r²SCAN gives orthorhombic B₆C in #63 a modulus of rigidity (G) of 170 GPa and a Young modulus of 406 GPa.
r2SCAN+U+rVV10 predicts that rhombohedral Cr₃VO₆ in #155 has a bulk modulus B of 236 GPa.
rev-vdW-DF2 predicts that GeSiBr in P63/mmc has a magnetic moment per atom of 0.00 μB per atom.
Experiment gives MoSb2O6 (P-1) a volume of 14.04 Å³/atom (diffraction). r2SCAN+U gives orthorhombic MoSb₂O₆ in #42 a volume per atom of 14.5 A^3/atom.
r²SCAN predicts that Gd2O3 in Pnma has a largest site-resolved magnetic moment of 6.87 μB, a saturation magnetic polarisation Js of 0.00 T and an energetic preference for ferromagnetism over the lowest-lying alternative ordering of -4 meV per magnetic atom.
r2SCAN, of the electrons alone, at long wavelengths gives monoclinic ZnAl₃SiN₅ in #8 a birefringence of 0.025 and a refractive index (RI) of 2.132.
rev-vdW-DF2 predicts that rhombohedral Al₂CS in #166 has an E_form of -0.66 eV atom⁻¹.
In the lab, HfGeTe4 (orthorhombic, Cmc21) shows a density of 7.35 g/cm³ (113 K, X-ray density). rev-vdW-DF2 predicts that monoclinic HfGeTe₄ in #8 has a crystal density of 6.51 g/cm3 and an energy above the lowest-energy combination of other phases of 25 meV/atom.
r²SCAN gives the (010) face of orthorhombic Pd₂B in #58 a surface energy per unit area of 1.71 J/m².
r2SCAN+rVV10 predicts that tetragonal Cs₂(NO₃)(N₃) in #113 has a magnetic moment per atom of 0.00 μB per atom.
r2SCAN+rVV10 predicts that hexagonal MgTeS₃ in #173 has a modulus of rigidity (G) of 21 GPa and a Young modulus of 50 GPa.
In the lab, SiC (hexagonal (synthetic moissanite), P63mc) shows a size of the birefringence of 0.043 (single crystal, at 589 nm). In the lab, SiC (phase not stated) shows a refractive index of 2.654. HSE06, on the structure from r2SCAN, of the electrons alone, at long wavelengths gives rhombohedral carborundum in #148 a Δn (HSE06) of 0.007 and a refractive index from the HSE06 hybrid functional of 2.218.
Experiment gives V2O5 (Pmmn) a volume of 12.65 Å³/atom (diffraction). r2SCAN+rVV10 predicts that ζ-vanadia has a volume per atom of 12.2 A^3/atom.
HSE06 predicts that cubic KOsO₃ has a theoretical min. direct gap of 2.20 eV.
r²SCAN gives Sc2O in I41/amd a resistivity ρ at 300 K of 52.9 μΩ·cm.
r2SCAN+rVV10 predicts that trigonal LiBa₂InTe₃ in #164 has a volume per atom of 36.3 A^3/atom.